Formula	Space group	System	Theory	Remark	Result	measured
B1 AgCl	-	-	PBEsol	without LO-TO splitting	top zone-centre optical mode 117 cm-1	highest zone-centre phonon = 105 cm⁻¹ (290 K, far-infrared reflection)
Pb2HfTiO6	P4/mmm	at 9 GPa	mBJ	-	calculated E_gap 2.26 eV	-
Pb2HfNbO6	R3m	-	vdW-DF-cx	doubtful: it includes the strain energy of another functional's geometry	energy per atom referenced to the P4/mmm structure 8.65 meV/atom	-
Cd4S3Se	Pmm2	ε_biax = +1.6% in the (001) plane, all other strains zero	PBE	-	strain energy 4.503 meV/atom; ⟨σ∥⟩ (tension positive) 1.619 GPa	-
Hf3Nb2O10	I4/mmm	-	SCAN	-	heat of formation -3.28 eV/atom	-
Hg6PAs3	R-3m	keeping the Cd6PAs3 lattice	LDA	-	DOS at EF 0.419 states/eV per atom	-
2H-SnS2	-	-	PBE+D3(BJ)	-	lattice constant a 3.670 Å; unit-cell parameter c 5.777 Å; calculated density 4.505 g/cm^3; mean nearest-neighbour (NN) spacing 2.584 Å; minimum first-shell distance around Sn 2.584 Å; maximum first-shell bond length around tin 2.584 Å	a = 3.649 Å (powder X-ray diffraction), density = 4.5 g/cm³ (288 to 298 K)
bcc Si	Im-3m	-	LAK	-	near-Fermi-level density of states (DOS, window half-width ≈ 0.4 eV) 0.431 states/eV per atom	-
nordenskiöldine (CaB2SnO6)	-	P = 8 GPa	AM05	doubtful	harmonic mean of the directional hole effective masses 2.574 m_0	-
Fe3Pt2Co3	P-4m2	-	PET-OMat-S (machine-learned potential)	-	volume 12.6 Å3/atom	-
Mn2P2S3Se3	Cm	ε_biax = -1.5% in the (001) plane, all other strains zero	rev-vdW-DF2	-	mean nearest-neighbour (NN) spacing 2.194 Å; minimum first-shell distance around P 2.043 Å; maximum first-shell bond length around phosphorus 2.229 Å	-
WMoN2	P-6m2	+2% biaxial strain in the (0001) plane, other dimensions held	PBE	-	calculated E_gap 0.00 eV	-
MgMn4S6	R-3	-	PBEsol	-	near-Fermi-level density of states (DOS, window half-width ≈ 0.4 eV) 0.574 states/eV per atom; degree of spin polarisation around EF -1.10 %; maximum local spin moment 3.147 μ_B	-
WPCl	-	freestanding sheet	PBE	-	calculated minimum vertical band gap 0.781 eV	-
ScAlO3	R3c	-	PBE	doubtful	me* 2.86 m_0	-
AuBiH4	Cmmm	P = 1 GPa	optB88-vdW	-	near-Fermi-level density of states (DOS, window half-width ≈ 0.2 eV) 0.226 states/eV per atom	-
BaCaHf2O6	P4/mmm	-	r2SCAN	-	me* 0.49 m_0	-
W2MoGe2Si4	C2/m	-	PET-OMAD-S (machine-learned potential)	-	heat of formation -0.35 eV/atom	-
SiGe	P3m1	-	RPBE	-	Hill-averaged shear modulus GH 55.20 GPa; modulus of elasticity (Hill average) 131.7 GPa; C11 152.4 GPa; C12 39.09 GPa; C13 23.76 GPa	-
MoS2	-	freestanding sheet, +1.2% in-plane biaxial strain	non-SCC DFTB+LJ (tight binding)	-	strain energy 5.849 meV/atom; mean in-plane 2D stress (positive = tensile) 2.483 N/m	-
InAlSb2	R3m	-	SevenNet-0+D3(BJ) (machine-learned potential)	-	volume 32.0 Å3/atom	-
Sr2MgReO6	Fm-3m	P = 20 GPa	PBE	-	near-Fermi-level density of states (DOS, window half-width ≈ 0.2 eV) 0.402 states/eV per atom; degree of spin polarisation around EF 11.02 %	-
Al4Te2SeS	Cm	-	PET-OMAD-S (machine-learned potential)	-	volume 23.9 Å3/atom	-
ThP2	P4/nmm	-	MACE-MPA-0 (machine-learned potential)	-	lowest zone-center optical phonon frequency (negative if imaginary) -259.1 cm-1	-
Co5Mo3	R32	on the lattice of W5Mo3	AM05	-	net magnetic moment μ 0.45 μ_B/atom	-
zinc-blende CdS	F-43m	-	PBE	-	volume 26.2 Å3/atom	volume = 24.81 Å³/atom (diffraction)
ReSeTe	P-6m2	-	r²SCAN+rVV10	-	near-Fermi-level density of states (DOS, window half-width ≈ 0.2 eV) 0.659 states/eV per atom; degree of spin polarisation around EF 32.01 %; maximum local spin moment 0.922 μ_B	-
TaWCr2P4	Amm2	at 3 GPa	r2SCAN	-	maximum first-shell bond length around chromium 2.374 Å; ΔV/V -1.381 %	-
AlB5As6	Amm2	-	GFN1-xTB (tight binding)	-	lowest zone-center optical phonon frequency (negative if imaginary) -265.6 cm-1	-
Bi2Te3	R-3m	+1.6% isotropic strain within the (0001) plane	LDA	without LO-TO splitting	top zone-centre optical mode 137 cm-1	unstrained Bi2Te3 (tetradymite, R-3m): highest zone-centre phonon = 134 cm⁻¹ (Raman spectroscopy)
Au	Fm-3m	-	PBEsol	-	calculated density 18.91 g/cm^3; mean nearest-neighbour (NN) spacing 2.903 Å; lattice constant a 4.105 Å; average distance from the Au site to its 12 nearest neighbors 2.903 Å	density = 19.32 g/cm³ (ccp, 293 K), a = 4.078 Å (fcc, 298 K)
CsCl-type MnRh	-	-1% isotropic strain within the (001) plane	PBE	-	volume 13.9 Å3/atom	unstrained MnRh (Pm-3m): volume = 14.20 Å³/atom (diffraction)